* CoCu2 (P-62m): EAM (force field) elastic constant C44 18.50 GPa, Poisson's ratio (Hill average) 0.367
* D019 Ti3Sn (P6_3/mmc): r2SCAN lowest optical phonon at the zone centre (negative if imaginary) 80.62 cm⁻¹
* Ba2SrRuO6 (I4/m), -1.5% biaxial strain in the (001) plane, other dimensions held: SOGGA11 (remark: not the ground state) density of states within about 0.2 eV of the Fermi level 0.569 states/eV per atom, spin polarisation near the Fermi level 94.97 %, largest spin moment on one atom 1.247 μB, energy relative to the unstrained cell 4.936 meV/atom, mean in-plane stress, positive in tension -2.619 GPa
* ScNbO4 (scandium niobate) (I4_1/a): PBEsol volume 10.8 Å³/atom
* ZrGe (Cmcm): r2SCAN+SOC density of states within about 0.2 eV of the Fermi level 0.328 states/eV per atom, mean Fermi velocity 4.219 10⁵ m/s
* CrMn2Pd (Fm-3m): AM05 calculated band gap 0.00 eV
* La4S2TeSeH4 (C2/m): r2SCAN formation energy -1.73 eV/atom
* BaNb2O6 (barium metaniobate) (C2/m): PBEsol volume 15.4 Å³/atom; vs lab value: BaNb2O6 (P21/c): volume 13.86 Å³/atom (diffraction)
* Cs2SeCl4Br2 (I4/mmm): PBEsol (remark: without LO-TO splitting) highest zone-center phonon frequency 262 cm-1
* CaTlInBr2Cl2 (Cm): optPBE-vdW hole mass (harmonic mean over directions) 1.198 m_e, energy of mixing from CaTlInBr4 and CaTlInCl4 in the Cm structure 2.497 meV/atom
* Y2InCu3O6 (C2/m), at 8 GPa: PBEsol volume 13.8 Å³/atom
* LaAgSeTe (R-3m): PBEsol formation energy -1.16 eV/atom